DFT results

At the HSE06 level, Ba8PbGeP2 [P4/mmm] (2 + 2 superlattice) shows an E$_{form}$ of -0.7 eV/atom.
When CoTi (Pm-3m) is measured, the formation enthalpy is -82.6 kJ/mol, or -0.428 eV/atom (298 K, direct synthesis calorimetry). According to AM05, CoTi [Pm$\bar{3}$m] (remark: doubtful: it includes the strain energy of another functional's geometry) has an E$_{form}$ of -0.4 eV/atom.